Computed values

At the r²SCAN+rVV10 level, polar orthorhombic (Pca21) HfO2 with La on 12.5% of the cation sites and compensating vacancies on 3.12% of the O sites (stress-free, one quasi-random Hf28La4O62 cell) (remark: not checked against measurements) shows a cell length a of 5.269 Å, a cell length b of 5.094 Å and a c-axis lattice parameter of 5.146 Å.
At the r²SCAN level, Nb5Ga13 [Cmmm, no. 65] (unit cell chosen so that c < a < b) shows a cell length a of 3.768 Å, a unit cell dimension b of 40.385 Å and a c-axis lattice parameter of 3.758 Å. Experiment gives Nb5Ga13 (Cmmm) a = 3.778, b = 40.335, c = 3.778 Å (diffraction, on the paper's own axes).
According to r²SCAN, LaTe3 [Cmcm] (axes a < c < b) (remark: without dispersion, so weakly bound layers or chains may lie too far apart) has a cell length a of 4.428 Å, a unit cell dimension b of 27.227 Å and a c-axis lattice parameter of 4.428 Å. In the lab, it shows a = 4.392, b = 26.245, c = 4.417 Å (powder XRD, on the paper's own axes).
According to r²SCAN+rVV10, (Li, B)-codoped w-ZnO with Li on 16.7% and B on 16.7% of cation sites (fully relaxed Zn32Li8B8O48 supercell, one special quasi-random structure) (remark: not checked against measurements) has a cell length a of 3.132 Å and a c-axis lattice parameter of 5.000 Å.
At the GGA-PBEsol level, wurtzite AlN with Mg on 12.5% of the cation sites and W on 4.17% of the cation sites (stress-free, one quasi-random Al40Mg6W2N48 cell) (remark: not checked against measurements) shows a cell length a of 3.167 Å and a c-axis lattice parameter of 5.000 Å.
According to r²SCAN+rVV10, w-GaN:B with B at 16.7% of cation sites ((0001) film, in-plane biaxial strain +1%, a single quasi-random Ga40B8N48 configuration) (remark: not checked against measurements) has a cell length a of 3.101 Å and a c-axis lattice parameter of 4.996 Å.
At the r²SCAN+rVV10 level, wurtzite GaN with compensating vacancies on 2.08% of the cation sites and compensating vacancies on 2.08% of the N sites (stress-free, Ga47N47 cell) shows a cell length a of 3.184 Å and a c-axis lattice parameter of 5.186 Å.
According to r²SCAN+rVV10, wurtzite Al0.67Sc0.33N with As on 4.17% of the anion sites (stress-free, one quasi-random Al32Sc16N46As2 cell) (remark: not checked against measurements) has a cell length a of 3.288 Å and a c-axis lattice parameter of 5.078 Å.
According to LDA, zinc blende GaN with Ca on 8.33% of the cation sites and Zr on 8.33% of the cation sites (stress-free, one quasi-random Ga40Ca4Zr4N48 cell) (remark: not checked against measurements) has a cell length a of 4.552 Å.
At the LDA level, the rock-salt phase of GaN containing 6.25 at.% Zn (cation basis) with a compensating N-site vacancy fraction of 2.08% (fully relaxed Ga45Zn3N47 supercell, one special quasi-random structure) (remark: not checked against measurements) shows a cell length a of 4.194 Å.
According to LDA, TiO2 (structure type: anatase) ((100) film at -3% biaxial strain, space group Imma, the ideal anatase cell's axes) (remark: not checked against measurements; its symmetry isn't settled) has an a-axis length of 3.831 Å, a unit-cell dimension b of 3.630 Å, a c-axis lattice constant of 9.177 Å and a cell volume divided by the number of formula units of 31.90 Å3.
At the GGA-PBEsol level, hexagonal wurtzite AlN with a cation-site Mg fraction of 8.33% and an anion-site O fraction of 8.33% (fully relaxed Al44Mg4N44O4 supercell, one special quasi-random structure) (remark: not checked against measurements) shows a cell length a of 3.129 Å and a c-axis lattice parameter of 4.991 Å.